With DFT (PBEsol), we obtain for hcp titanium a theoretical band gap of 0.00 eV. As measured, it has a band gap of 0 eV (a metal, no gap). Calculations on a two-dimensional crystal of gamma-gallium(II) selenide (space group R3m) (2-layer) with DFT (LDA) yield an ionization potential (IP) of 5.70 eV. Measurements on GaSe (phase not stated) find an ionisation energy of 5.4 eV. Calculations on hexagonal MoSeTe (space group P63mc) with rev-vdW-DF2 yield an a of 3.418 angstrom, a lattice constant c of 13.49 angstrom, a density ρ of 7.357 g/cc, a mean nearest-neighbour (NN) spacing of 2.610 angstrom and a mean interlayer distance of 6.747 angstrom. Calculations on B_C (site 2 of 2) in trigonal Si2CGe (space group P3m1) (25% B doping) with DFT (LDA) yield a density of states N(E) averaged over approximately EF ± 0.4 eV of 0.169 states/eV per atom. With r2SCAN+rVV10, we obtain for Vac_Pb (q = 0) in tetragonal lead(IV) fluoride (space group I4/mmm) (25 atoms/cell) a total magnetic moment per cell of 4 μB and a highest spin magnetic moment among all atomic sites of 0.959 μB. With DFT (PBEsol), we obtain for the (110) face of orthorhombic TiVSi4 (titanium vanadium silicide) (space group F222) (slab thickness = 4.0 Å) a specific surface energy of 2.11 J/m^2. With DFT (LDA), we obtain for a (010) film of NiTi (about 10 Å thick, with Pt for the outermost Ni) a density of states N(E) averaged over approximately EF ± 0.2 eV of 1.170 states/eV per atom. Calculations on a slab cut parallel to the (110) plane of ordered PtCd0.5Zn0.5 (thickness ≈ 8 Å) with DFT (PBEsol) yield an a of 4.100 angstrom, a lattice parameter b of 7.295 angstrom, a mean nearest-neighbour (NN) spacing of 2.641 angstrom and a vertical distance between the top and bottom atoms of 6.557 angstrom. Calculations on a slab cut parallel to the (110) plane of nickel (thickness ≈ 7 Å) with DFT (PBEsol) yield a workfunction of 4.59 eV. Calculations on the (11-20) face of rhombohedral HfTa intermetallic (space group R-3m) (slab thickness = 6.1 Å) with DFT (r2SCAN) yield a density of states N(E) averaged over approximately EF ± 0.2 eV of 1.152 states/eV per atom. Calculations on monoclinic BiSbSeTe2 (space group C2/m) with PBE+D3(BJ) yield an a of 19.76 angstrom, a lattice parameter b of 4.242 angstrom, a lattice constant c of 7.356 angstrom, a density ρ of 7.219 g/cc, a mean nearest-neighbour (NN) spacing of 2.995 angstrom and a conventional-cell β of 97.11 °. Calculations on a neutral O interstitial in beta-Sn3N4 (space group P63/m) (28-atom cell) with r2SCAN+rVV10 yield a theoretical widest gap in the density of states around EF of 0.396 eV and a theoretical energy gap between occupied and unoccupied states of 0.396 eV. In experiments on undoped Sn3N4 (Fd-3m), the band gap is 1.6 eV (powder, soft X-ray absorption and emission spectroscopy). Calculations on the (001) face of β-elemental tin (slab thickness = 6.3 Å) with LDA (VWN) (remark: doubtful) yield a density of states N(E) averaged over approximately EF ± 0.2 eV of 0.565 states/eV per atom. With DFT (PBE), we obtain for rhombohedral ordered Mg0.5Zn0.5TiO3 (space group R3) a theoretical band gap of 3.22 eV. With hybrid DFT (HSE06), we obtain for the (010) face of monoclinic ordered SnS0.5Te0.5 (space group Cm) (slab thickness = 4.3 Å) an electron affinity of 3.48 eV. With DFT (PBE), we obtain for rhombohedral TiAlO3 (titanium aluminum oxide) (space group R-3) an atomic volume of 9.8 Å³/atom. Calculations on Sb_S (next to 4 Cd) in trigonal Cd2ZnS3 (cadmium zinc sulfide) (space group P3m1) (substitution level 1/12) with vdW-DF-cx (remark: doubtful: the moment doesn't fit the electron count, so bands are partly filled on this k-mesh) yield a total magnetic moment per cell of 0.556 μB and a highest spin magnetic moment among all atomic sites of 0.268 μB. With DFT (PBE), we obtain for the (111) face of cubic cobalt metal (space group Fm-3m) (slab thickness = 12.2 Å) a mean nearest-neighbour (NN) spacing of 2.441 angstrom, a height difference between the highest and lowest nuclei in the film of 10.06 angstrom and a shortest interatomic distance of 2.430 angstrom. Calculations on RbAu4In6 (space group P-6m2) with SCAN (remark: doubtful) yield a density of states N(E) averaged over approximately EF ± 0.4 eV of 0.303 states/eV per atom. Calculations on a two-dimensional crystal of rhombohedral ordered In0.5Ga0.5S (space group R3m) (layer number N = 1) with DFT (LDA) yield an E_form of -0.64 eV/atom. Calculations on the (001) face of rocksalt yttrium mononitride (space group Fm-3m) (slab thickness = 12.3 Å) with DFT (LDA) (remark: doubtful: it includes the strain energy of another functional's geometry) yield a specific surface energy of 1.27 J/m^2. Calculations on tetragonal Ag2Li4BiSb (silver lithium bismuth antimonide) (space group P4/nmm) with PBE+D3(BJ) (remark: doubtful) yield a density of states N(E) averaged over approximately EF ± 0.4 eV of 0.167 states/eV per atom. With DFT (PBEsol), we obtain for orthorhombic LiFeF4 (lithium iron fluoride) (space group Cmmm) (remark: not the ground state) a highest spin magnetic moment among all atomic sites of 4.132 μB. With DFT (r2SCAN), we obtain for the (100) face of orthorhombic TaWN2 (tantalum tungsten nitride) (space group Imm2) (slab thickness = 4.4 Å) a workfunction of 4.25 eV. With MACE-MPA-0 (machine-learned potential), we obtain for orthorhombic Ta2NbGe6 (tantalum niobium germanide) (space group C222) an E_form of -0.28 eV/atom. Calculations on Te_As (site 2 of 2) in trigonal In6P3As2Sb (space group P3m1) (substitution level 1/6) with PBE+D3(BJ) (remark: doubtful: it includes the strain energy of another functional's geometry) yield an energy of substitution of 0.33 eV. With AM05, we obtain for wurtzite AlP (space group P63mc) an atomic volume of 20.8 Å³/atom. With DFT (PBEsol), we obtain for N_C (site 4 of 5) in rhombohedral Hf2Ta2VC5 (hafnium tantalum vanadium carbide) (space group R3m) (20% N doping) an a of 3.142 angstrom, a lattice constant c of 38.15 angstrom, a mean dopant–neighbour distance over the 6 closest atoms of 2.258 angstrom and a volume change per atom of -1.007 %. Calculations on a two-dimensional crystal of MgSbS3 with DFT (r2SCAN) yield an ionization potential (IP) of 6.63 eV. Calculations on a two-dimensional crystal of BiSb3TeSe5 with DFT (PBEsol) yield a mean nearest-neighbour (NN) spacing of 2.822 angstrom, a vertical distance between the top and bottom atoms of 7.150 angstrom, an a of 4.061 angstrom, a lattice parameter b of 7.043 angstrom, a mean interatomic distance between tellurium and its 3 nearest neighbouring atoms of 3.089 angstrom and a mean interatomic distance between selenium and its 3 nearest neighbouring atoms of 2.846 angstrom. Calculations on rhombohedral iron palladium (space group R-3m) with r2SCAN+rVV10 yield a density of states N(E) averaged over approximately EF ± 0.4 eV of 0.810 states/eV per atom, an electron spin polarization in an energy window around EF of -66.81 % and a highest spin magnetic moment among all atomic sites of 3.138 μB. Experimentally, FePd (CuAu (L1_0) type, ordered, P4/mmm) has an ordered moment of 2.9 μB (for Fe, extrapolated to 0 K, neutron diffraction and magnetization). Calculations on Cd substituting for Ca in Ca2NiH4 (space group Cmmm) (1 in 8) with DFT (PBEsol) yield a density of states N(E) averaged over approximately EF ± 0.4 eV of 0.272 states/eV per atom.